First-principles data

crystal, space group, system, measured, theory, computed E_gap [eV]
C11H13ClN2O, P-1, +0.5% uniaxial strain along [100], -, HSE06+D3, 4.18
rhombohedral SnSb₃, #166, +2% uniaxial strain along [11-20], -, HSEsol, 0.00
triclinic C₁₈H₁₀Cl₂O₂S₂, #2, at 4.5 GPa, "C18H10Cl2O2S2 (P-1) at ambient pressure: optical gap = 2.08 eV (295 K, optical spectroscopy)", HSE06+D3(BJ), 1.79
Li2TiF6, P42/mnm, at 3 GPa, -, WC, 4.60